{"formula": "Gd3Ir6GeSi2", "sg": "#194", "xc": "PBE+U", "net magnetization [μB per atom]": 1.77}
{"formula": "CoAu2Ag", "sg": "C2/m", "xc": "GGA-PBEsol", "net magnetization [μB per atom]": 0.43}
{"formula": "half-Heusler VNiAs", "xc": "GGA-PBEsol", "net magnetization [μB per atom]": 0.63}
{"formula": "CdNi3O4", "sg": "Pm-3m", "case": "+1% uniaxial strain along [111], other dimensions held", "xc": "GGA-PBE", "remark": "doubtful", "net magnetization [μB per atom]": 0.74}
{"formula": "FeSe", "sg": "#216", "xc": "rev-vdW-DF2", "remark": "not the ground state", "net magnetization [μB per atom]": 0.31}
{"formula": "NaFeNb2O6", "sg": "#123", "case": "at p = 10 GPa", "xc": "GGA-PBE", "net magnetization [μB per atom]": 0.32}
{"formula": "Bh CoPt", "sg": "P-6m2", "xc": "DFT-LDA", "net magnetization [μB per atom]": 1.09, "measured": "CoPt (L1_0, P4/mmm): saturation moment per atom = 0.95 μB (sample only partially ordered, neutron diffraction)"}
{"formula": "HfVO4", "sg": "#123", "case": "at p = 3 GPa", "xc": "GGA-PBE", "net magnetization [μB per atom]": 0.17}
{"formula": "RhCo", "sg": "#156", "case": "(0001)-plane biaxial strain: +2.4%", "xc": "GGA-PBE", "net magnetization [μB per atom]": 0.91}
{"formula": "NiFe", "sg": "P4/nmm", "case": "-2% biaxial strain in the (110) plane", "xc": "GGA-PBEsol", "net magnetization [μB per atom]": 1.55, "measured": "unstrained Fe0.5Ni0.5 (alloy, Fm-3m): saturation moment per atom = 1.56 μB (single crystal, 300 K, disordered, volume magnetization)"}
{"formula": "CsVBr3", "sg": "#194", "case": "(10-10)-plane biaxial strain: +4.5%", "xc": "GGA-PBE", "remark": "not the ground state", "net magnetization [μB per atom]": 0.60}
{"formula": "MnSn2", "sg": "#140", "case": "(100)-plane biaxial strain: -2.25%", "xc": "GGA-PBEsol", "net magnetization [μB per atom]": 0.63}
{"formula": "EuRu8Zn3", "sg": "#141", "xc": "PBE+U", "net magnetization [μB per atom]": 0.55}
{"formula": "ZrFe6Ge6", "sg": "#191", "case": "(11-20)-plane biaxial strain: +1.2%", "xc": "GGA-PBEsol", "net magnetization [μB per atom]": 0.64}
{"formula": "Zn3InCrO6", "sg": "#160", "xc": "r2SCAN meta-GGA", "net magnetization [μB per atom]": 0.27}
{"formula": "MnFeNiAl", "sg": "#216", "xc": "RPBE", "net magnetization [μB per atom]": 1.00}
{"formula": "CoNi3B2", "sg": "Fmm2", "xc": "DFT-LDA", "net magnetization [μB per atom]": 0.10}
{"formula": "MoSeO4", "sg": "#10", "case": "at p = 5 GPa", "xc": "DFT-LDA", "net magnetization [μB per atom]": 0.00}
{"formula": "TiFeO3", "sg": "#160", "xc": "GGA-PBE", "net magnetization [μB per atom]": 0.00}
{"formula": "CaCoNiAs2", "sg": "#119", "case": "(110)-plane biaxial strain: -1%", "xc": "GGA-PBEsol", "net magnetization [μB per atom]": 0.16}
{"formula": "CeB5C", "sg": "#99", "xc": "GGA-PBE", "net magnetization [μB per atom]": 0.04}
{"formula": "Cu3PbO4", "sg": "Cm", "case": "on the lattice of Sn3PbO4", "xc": "DFT-LDA", "net magnetization [μB per atom]": 0.01}
{"formula": "CuCo", "sg": "#187", "xc": "GGA-PBEsol", "net magnetization [μB per atom]": 0.79}
{"formula": "Ni2SiAl", "sg": "P4/mmm", "case": "on the lattice of Ni2GaAl", "xc": "DFT-LDA", "net magnetization [μB per atom]": 0.00}
{"formula": "AlVC2", "sg": "P3m1", "xc": "AM05", "net magnetization [μB per atom]": 0.00}
{"formula": "Sr2RuSnO6", "sg": "#123", "case": "at p = 5 GPa", "xc": "LAK", "net magnetization [μB per atom]": 0.20}
{"formula": "shandite-type Co3Sn2S2", "case": "(0001)-plane biaxial strain: -1%", "xc": "PBE+rVV10L+U", "net magnetization [μB per atom]": 0.43, "measured": "unstrained Co3Sn2S2 (R-3m): saturation moment per atom = 0.1412 μB (single crystal, 50 K, saturation magnetisation from M-H loop)"}
{"formula": "SrCo2As2", "sg": "I4/mmm", "xc": "GGA-PBE", "net magnetization [μB per atom]": 0.21}
{"formula": "Fe2RuPd", "sg": "#47", "xc": "RPBE", "net magnetization [μB per atom]": 1.19}
{"formula": "Rb2Ni3ZrF12", "sg": "#166", "xc": "PBE+U", "net magnetization [μB per atom]": 0.11}
{"formula": "Ru6PbGe", "sg": "#187", "xc": "r2SCAN meta-GGA", "net magnetization [μB per atom]": 0.60}
{"formula": "RuNiCu2", "sg": "#8", "case": "(100)-plane biaxial strain: -2%", "xc": "GGA-PBE", "net magnetization [μB per atom]": 0.09}